When As2B3InSb2 (space group P-4m2, #115) is calculated with PET-MAD-S 1.6 (machine-learned potential), the formation energy from the elements is 0.19 eV atom⁻¹.
We ran DFT (PBEsol) on CrP (chromium monophosphide) (space group Cmcm, #63) and found that its formation energy from the elements is -0.40 eV atom⁻¹. In experiments on CrP (Pnma), the formation enthalpy is -124.2 kJ/mol (298.15 K, chemical vapour transport equilibria).
We ran r2SCAN meta-GGA on Au2InScSi2 (space group P-6m2, #187) and found that its formation energy from the elements is -0.43 eV atom⁻¹.
We ran WC on CaCl4Na2 (space group Cmmm, #65) and found that its formation energy from the elements is -2.11 eV atom⁻¹.
We ran MACE-MPA-0 (machine-learned potential) on IrNiPdTa (space group I-4m2, #119) and found that its formation energy from the elements is -0.44 eV atom⁻¹.
We ran r2SCAN meta-GGA on AgAl5NbTi (space group P4/mmm, #123) and found that its formation energy from the elements is -0.23 eV atom⁻¹.
When Ba3ZnO (space group Pm-3m) is calculated with SevenNet-0 (machine-learned potential), the formation energy from the elements is -1.13 eV atom⁻¹.
When Co3Si2 (space group R-3m, #166) is calculated with DFT (PBEsol), the formation energy from the elements is -0.47 eV atom⁻¹.
We ran r²SCAN+SOC on CdGa2ZnZr8 (space group P422, #89) and found that its formation energy from the elements is -0.30 eV atom⁻¹.
When Cl6HgNa2Pb (space group R3, #146) is calculated with PET-MAD-S 1.6 (machine-learned potential), the formation energy from the elements is -1.47 eV atom⁻¹.
When PbS2Sn (space group P4/mmm, #123) is calculated with DFT (PBEsol), the formation energy from the elements is -0.50 eV atom⁻¹.
We ran DFT (PBEsol) on BaBiSe3 (space group Imma, #74) and found that its formation energy from the elements is -0.86 eV atom⁻¹.
We ran DFT (PBEsol) on HgTe6Zn5 (space group P3m1, #156) and found that its formation energy from the elements is -0.34 eV atom⁻¹.
We ran DFT-LDA on LaNiIn3 (space group I-4m2) and found that its formation energy from the elements is -0.27 eV atom⁻¹.
We ran SCAN on VTa2B2 (space group P4/mbm) and found that its formation energy from the elements is -0.75 eV atom⁻¹.
We ran rVV10 on Li2RuBr6 (space group R-3) and found that its formation energy from the elements is -1.12 eV atom⁻¹.